Computed values

Compound	Symmetry	Case	expt.	Method	Volume [Å³ per atom]
BaKAs	F-43m, cubic	-	-	DFT-r2SCAN	39.6
ZrTiNb2N4	Pmmm	-	-	DFT-PBEsol	10.5
CaGeF6	Fm-3m	at 4 GPa	-	DFT-PBEsol	15.7
InAl4SbAs4	R3m	-0.5% biaxial strain in the (11-20) plane	-	HSEsol+SOC	24.5
ordered Mg0.5Zn0.5S0.5Se0.5	P-4m2, tetragonal	+1% biaxial strain in the (001) plane	-	PET-OMAD-S (machine-learned potential)	22.6
Ruddlesden-Popper ZrBa2O4	-	-3% biaxial strain in the (001) plane	unstrained ZrBa2O4 (I4/mmm): volume 17.16 Å³/atom (diffraction)	DFT-PBEsol	15.9
ordered CsK0.5Rb0.5PtC2	Cm, monoclinic	-	-	N12	27.3
zinc aluminate spinel	Fd-3m, cubic	-2.25% uniaxial strain along [110]	unstrained ZnAl2O4 (Fd-3m): volume 9.46 Å³/atom (diffraction)	DFT (LDA)	9.1
CsRbS	F-43m	-	-	DFT (LDA)	38.1
Al3NiCo2	C2/m, monoclinic	-1.5% biaxial strain in the (001) plane	-	DFT-HSE06	11.5
Cd6SSe5	C2/m, monoclinic	-	-	DFT (LDA)	21.3
BaCd2N2	P-3m1	-	-	HSEsol	17.2
Ga2AlPt3Y6	C2, monoclinic	-	-	DFT-r2SCAN	23.0
Au2Cs3Br	P4/mmm, tetragonal	-	-	MACE-MPA-0 (machine-learned potential)	41.3
V6RuMo	P4/mmm	-	-	DFT-r2SCAN	13.4
AlGe2Sb	I-42d	-	-	DFT (LDA)	25.5